First-principles data

In₂RhLa [Cmcm] by r²SCAN -> calculated band gap 0.00 eV
Si: silicon with 2 O and 1 H added, in charge state −1, structure 735f29 by our DFT code (PBEsol) -> energy from the start -0.54 eV
Al₂ScN₃(310) surface [Cmc2₁] by r²SCAN -> surface energy 2.03 J/m2
Nb3Sn7 [P-1], (001) surface by r2SCAN+rVV10 -> surface energy 0.66 J/m2
Ga₄Mn(110) surface [Im3̄m], another cut by r²SCAN -> surface energy 1.34 J/m2
Al2O3: α-Al2O3 with 1 C and 2 H added, structure e973c4 by r²SCAN -> energy from the start -1.05 eV
Ca₂P₂S₆ [P2₁/c] by r²SCAN -> volume 22.2 Å³/atom
YAuS2 [P63/mmc], (0001) surface by band alignment (HSE06, as a correction to r2SCAN+rVV10) -> limiting barrier from rutile TiO2 by HSE06 -2.15 eV, barrier for electrons from rutile TiO2 by HSE06 at the most stable face 1.35 eV, barrier for holes from rutile TiO2 by HSE06 -2.15 eV
Rb₂Te₂S [Cc] by r²SCAN -> magnetic moment 0.00 μB/atom
WSe₂ grown at 800 °C (anion share 1) with Nb at a doping level of 10^20.52 cm⁻³ by VASP (PBEsol with hybrid band edges) -> log10 of the holes per cm³ 20.52, acceptor level 0.139 eV, supersaturation 0.198 eV
HgBaO₂(011̄2) surface [R3̄m] by r2SCAN+rVV10 -> surface energy 0.39 J/m2
SnNbSb(111) surface [Fmmm] by r2SCAN+rVV10 -> surface energy 1.30 J/m2
AlIn₃PAs₃-on-AlGaAsSb stack (AlGaAsSb strain +1.2%, cation-first sequence) by GGA-PBEsol -> size of the barrier's strain 0.675 %
GaAs, doped with 10^16.1 cm⁻³ Cd and 10^17.2 cm⁻³ O, grown at 875 °C with anion share 0.5 by VASP (PBEsol) -> log10 of the holes per cm³ 16.34, supersaturation 0.821 eV
PrNi4In [F-43m], interstitial H by r²SCAN (remark: 4f moments left out) -> binding energy of one added H atom 0.41 eV, volume that one added H atom takes up 4.3 Å³, change of the cell's net moment with one H atom added 0.00 μB
Ga-doped Si (2×10¹³ cm⁻³) under +0.38% strain by effective-mass theory with HSE06 parameters and dopant level -> binding energy 45.2 meV
BaErCuS3 [Cmcm] by HSE (remark: 4f levels left out) -> calculated band gap 2.00 eV
Se–Ga in Si (thickness 2 µm, doping 1.2E15 cm-3) by VASP (PBE, one k-point) -> first level above the valence edge 0.707 eV, last level's depth under the conduction edge 0.448 eV, log10 of the dark current -17.0 A/cm²
Li₂MgGeO₄ (lithium magnesium germanate) [Pmn2₁] by r²SCAN -> volume 10.7 Å³/atom
Sn₃CuOs₂Nb₃(010) surface [Imm2], another cut by r²SCAN (remark: may be polar) -> surface energy 2.03 J/m2
AlTi₂C MAX phase by r²SCAN -> magnetic moment 0.00 μB/atom
Al₄Ni₂CaSi₃ [P3̄m1] by r²SCAN -> density 3.47 g/cm³, energy above competing phases 39 meV/atom, cohesive energy 4.42 eV/atom, states at Fermi level 0.14 per eV per atom
2H-copper gallium oxide [P6₃/mmc] by r2SCAN+rVV10 -> volume 10.8 Å³/atom [experimental value: CuGaO2 (R-3m): volume 11.32 Å³/atom (diffraction)]
RhTaO4 [I41md] by r2SCAN+rVV10 -> magnetic moment 0.00 μB/atom
Ba3PN [Pnma], (001) surface by r2SCAN+rVV10 -> surface energy 0.52 J/m2
Pt₃U [I4/mmm] by r²SCAN -> magnetic moment 0.44 μB/atom
ZrTeSe [C2/m], (10-1) surface by r2SCAN+rVV10 -> surface energy 0.22 J/m2
NiYSiH [P4/nmm] by r²SCAN -> formation energy -0.82 eV/atom
PrCo2Ga5 [Immm] by r²SCAN -> energy above competing phases 38 meV/atom
Mg₂AlO₅B [P2/m] by r²SCAN -> density 3.34 g/cm³, energy above competing phases 82 meV/atom, cohesive energy 5.99 eV/atom
Co₂CaO₄ [P2₁/m] by r²SCAN -> formation energy -1.94 eV/atom
SrY2IrPt [Pmmn], no spin by r2SCAN+rVV10 -> density 7.85 g/cm³, cohesive energy 5.67 eV/atom, states at Fermi level 0.595 per eV per atom